Simulation summary

Formula  Space group  System  Functional  Remark  Result  experiment
ordered CdS₀.₂Se₀.₈  I4̄, #82  (100) face, slab thickness = 4.8 Å  HISS  -  CBM depth below vacuum 4.01 eV  -
Mn₅NiCo₄  P4/mmm, #123  -  PET-OMat-S (machine-learned potential)  -  average volume per atom 11.8 Å^3/atom  -
BaCeN₂  P6₃/mmc, #194  (112̄0) face, slab thickness = 3.6 Å  r2SCAN  -  CBM depth below vacuum 1.06 eV  -
InGa₃Al₃Sb₇  P1, #1  neutral interstitial O atom (Oᵢ), 28-atom host supercell, chemical potentials taken from the elemental phases  r2SCAN  -  E_f -2.18 eV  -
La₂Mn₂Rh₃B₄  Fmmm, #69  -  MACE-MPA-0 (machine-learned potential)  -  bulk elastic modulus 145 GPa  -
Hf₃Ru₂Ir  P4/mmm, #123  (101) face, slab thickness = 9.2 Å  rev-vdW-DF2  doubtful: it includes the strain energy of another functional's geometry  γ_surf 2.74 J/m^2  -
CuZnBi  Cmcm, #63  isolated sheet, 1 monolayer  vdW-DF2  -  theoretical band gap 0.00 eV  -
Ti₁₀ON  P1̄, #2  -  r2SCAN  -  density 4.707 g cm⁻³; ⟨dNN⟩ 2.066 Å; lattice constant a 5.113 Å; unit-cell parameter b 5.582 Å; cell parameter along the c axis 7.575 Å; O–neighbour distance averaged over the 6 closest atoms 2.080 Å  -
ordered Ga₀.₈Al₀.₂P₀.₆As₀.₄  R3m, #160  (112̄0) face, slab thickness = 7.8 Å  LDA  -  ionization potential 5.46 eV  -
SrCaPb2Te4  P2/m  neutral Cu interstitial, 32-atom cell, from the pure elements  PBEsol  -  E_f 1.63 eV  -
CaZr5N6  C2/m  (010) surface, 9.7 Å film  PET-MAD-S 1.6 (machine-learned potential)  -  γ_surf 3.31 J/m^2  -
RuAl₂  Fddd, #70  -  SCAN  doubtful: the gap is so narrow that the bands may be crossed or inverted  theoretical band gap 0.08 eV  band gap 0.3 eV (polycrystal, 95% dense, Arrhenius fit of resistivity above 500 K)